rorisite (calcium chloride fluoride) | r2SCAN+rVV10 | calculated band gap 6.24 eV
rhombohedral cesium lead trifluoride | r2SCAN | least direct gap in r2SCAN, from whose bands the model starts 4.17 eV
Heusler Ru2NbAl | r2SCAN | formation energy -0.75 eV/atom
monoclinic vanadium antimonate (No. 15) | r2SCAN+rVV10 | density 5.12 g/cm³ | energy above competing phases 87 meV/atom | cohesive energy 5.24 eV/atom; vs expt.: VSbO4 (P42/mnm): density 5980 kg/m³
orthorhombic RaHgTeS (No. 36) | vdW-DF-cx | volume 32.3 Å³/atom
orthorhombic AuGaO3 (No. 51) | r2SCAN+rVV10 | density 8.05 g/cm³ | energy above competing phases 124 meV/atom | cohesive energy 4.11 eV/atom
Au4Sn5 (I4/m), wavelength: 633, thickness: 10 | PBEsol, from the optical spectrum | plasma energy of the free electrons 5.15 eV
GeSiO4 (P-421m) | a calculation of effective masses (r2SCAN on HSE06's structure, without spin-orbit coupling) | mean hole mass 1.37 mₑ | density-of-states mass of the electrons 0.39 mₑ | electron mass in the lightest direction 0.33 mₑ | electron mass in the heaviest direction 0.43 mₑ | electrons' distance to the next band at their edge 2.00 eV | density-of-states mass of the holes 1.37 mₑ
orthorhombic dicalcium silicide | r2SCAN+rVV10 | volume 27.2 Å³/atom
YIrC2 (P4/nmm) | r2SCAN | net magnetic moment 0.00 μB/atom
tetragonal MgCdSn2P4 (No. 82) | HSE06 | calculated band gap 1.72 eV
tetragonal NaLi3SiO4 (No. 88) | r2SCAN | volume 10.1 Å³/atom; vs expt.: volume 10.20 Å³/atom (293 K, diffraction)